DFT results

When the Cu2InGaS4(001) surface (space group #121) is calculated with r²SCAN (remark: may be polar), the γ_surf is 1.30 J m⁻².

We ran r²SCAN on TaRu16Si15 (space group #225) and found that its mean atomic volume is 12.6 Å^3/atom.

We ran r²SCAN on AuGaSiF6 (space group #143) and found that its decomposition energy (negative if stable) is 70 meV atom⁻¹ and its total density of states (TDOS) at EF is 0.09 per eV per atom.

When TlNdTe2 (space group #166) (start: r²SCAN) is calculated with G₀W₀@r2SCAN (remark: 4f levels left out), the lowest direct QP gap from one-shot GW starting from r2SCAN is 2.39 eV and the r2SCAN-based G0W0 direct–fundamental gap difference is 0.91 eV.

We ran r²SCAN on Rh4SnV3O16 (space group #25) (remark: the magnetic order is undecided) and found that its maximum on-site magnetic moment is 0.35 μ_B, its Js is 0.05 T, its modulus of the electron spin polarization P(EF) is 73 % and its energy change from FM to the most stable non-FM ordering is -2 meV per magnetic atom.

When GeIrO3 (space group #51) is calculated with r²SCAN (remark: the magnetic order is undecided), the maximum on-site magnetic moment is 0.14 μ_B, the Js is 0.00 T, the modulus of the electron spin polarization P(EF) is 0.00 % and the energy change from FM to the most stable non-FM ordering is -2 meV per magnetic atom.

When MnAl2Sn (space group #63) is calculated with r²SCAN, the mean atomic volume is 17.9 Å^3/atom.

We ran r²SCAN on BiOsO4 (space group #52) and found that its magnetic moment per atom is 0.00 μ_B/atom.

When Mo3As5 (space group #12) is calculated with r2SCAN+rVV10, the magnetic moment per atom is 0.00 μ_B/atom.

When NiF2 (space group #60) is calculated with r2SCAN+rVV10, the mean atomic volume is 10.7 Å^3/atom. Experiment gives NiF2 (P42/mnm) a volume of 11.11 Å³/atom (diffraction).

We ran r2SCAN+rVV10 on Ag4MnO3S (space group #1) and found that its mean atomic volume is 14.9 Å^3/atom.

When Cu2Hg2SnSe5 (space group #4) is calculated with r2SCAN+rVV10, the mean atomic volume is 25.2 Å^3/atom.

We ran r²SCAN on ScInO3 (space group C2/m) and found that its magnetic moment per atom is 0.00 μ_B/atom.

We ran r2SCAN+rVV10 on MgTe (space group P-3m1) and found that its computed energy gap is 0.30 eV. In experiments on MgTe (phase not stated), the band gap is 3.5 eV (approximate value).

When K3LiMg2Mn2Zn7P8Te (space group #8) is calculated with r²SCAN, the E(lowest collinear) − E(spin spiral) is 7.1 meV per magnetic atom, the turn angle per unit length of the magnetic spiral is 334 ° per nm, the spin-spiral period is 11 Å and the canting angle from collinear alignment of the spin spiral's closest spins that rotate relative to each other is 68 degrees.

When Ca3FeRhO6 (space group #167) is calculated with r2SCAN+U, the magnetic moment per atom is 0.00 μ_B/atom.

We ran r²SCAN on the Fr2RbScF6(331) surface (space group #225) and found that its γ_surf is 0.38 J m⁻².

When Hf3ZrCrFeAl6 (space group #160) is calculated with r²SCAN, the rigidity modulus is 94 GPa and the elastic modulus (E) is 226 GPa.

When CrFe3As3 (space group Cmcm) is calculated with r2SCAN+rVV10 (remark: the magnetic order is undecided), the magnetic moment per atom is 1.57 μ_B/atom.

We ran the RPA on the spins' coupling (on r2SCAN+U's orbitals) on Fe3ScO6 (space group #148) and found that its RPA energy difference ΔE = E(AFM) − E(FM) is -221 meV per magnetic atom.

We ran r²SCAN on Al5N4 (space group #156) and found that its mass per unit volume is 3.14 g cm⁻³, its decomposition energy (negative if stable) is 28 meV atom⁻¹, its cohesive energy (E_coh) is 5.55 eV/atom and its total density of states (TDOS) at EF is 0.05 per eV per atom.

We ran the RPA on a second structure type (on r2SCAN's orbitals) on AgBr (space group #216) (type: rock salt) and found that its relative energy of the rocksalt phase in the random-phase approximation is -52 meV atom⁻¹ and its abs(ΔE_RPA) relative to the B1 phase is 52 meV atom⁻¹.

When Mg2ZrCrC2N2 (space group #194) (temperature: 300) is calculated with r²SCAN, the 4-phonon to total scattering rate ratio for heat-carrying modes (phonon BTE, r2SCAN, 300 K) is 5.3 % and the mean free path above which phonons carry half of the heat at room temperature (Boltzmann transport, r²SCAN) is 22.0 nm.

We ran r²SCAN on YCu (space group #63) and found that its incompressibility is 70 GPa. In the lab, YCu (Pm-3m) shows a bulk modulus of 70.1 GPa (single crystal, from measured single-crystal elastic constants).

When Ta2NiO4Se2 (space group #25) is calculated with r2SCAN+rVV10, the mass per unit volume is 7.90 g cm⁻³, the decomposition energy (negative if stable) is 56 meV atom⁻¹, the cohesive energy (E_coh) is 6.39 eV/atom and the total density of states (TDOS) at EF is 0.21 per eV per atom.

We ran r2SCAN+U on Cu2ZnNiO5 (space group #2) and found that its mean atomic volume is 9.9 Å^3/atom.

We ran r2SCAN+U on 6H-SrMnO3 and found that its mass per unit volume is 5.56 g cm⁻³ and its decomposition energy (negative if stable) is 7 meV atom⁻¹.

When V3AlBi (space group #139) is calculated with r2SCAN+rVV10, the E_form is -0.04 eV/atom.

We ran r²SCAN on Os5Ir2B7 (space group #187) and found that its mass per unit volume is 16.09 g cm⁻³, its decomposition energy (negative if stable) is 21 meV atom⁻¹, its cohesive energy (E_coh) is 7.26 eV/atom and its total density of states (TDOS) at EF is 0.24 per eV per atom.

We ran r²SCAN on Sr2RhO5 (space group #62) and found that its magnetic moment per atom is 0.00 μ_B/atom.

When GeBN2Cl (space group P21) is calculated with r2SCAN+rVV10, the magnetic moment per atom is 0.00 μ_B/atom.

We ran r²SCAN on HfBeB2 (space group #62) and found that its magnetic moment per atom is 0.00 μ_B/atom.